{"compound": "Ti4InN2S", "space_group": "P-6m2", "system": "-2.4% biaxial strain in the (11-20) plane", "method": "HSE06", "cell volume per atom [Å³ per atom]": 12.6}
{"compound": "CuCNS", "space_group": "P63mc", "system": "+2.25% shear strain between [0001] and [11-20]", "method": "PBEsol+D3(BJ)", "calculated band gap E_g [eV]": 2.27, "experiment": "unstrained CuCNS (P63mc): band gap 3.6 eV"}
{"compound": "Ta5Mn4Fe", "space_group": "No. 123", "method": "PBEsol", "E_form [eV atom⁻¹]": -0.26}
{"compound": "Hg2Cd3S3Te2", "space_group": "No. 160", "method": "PET-OMAD-S (machine-learned potential)", "E_form [eV atom⁻¹]": -0.35}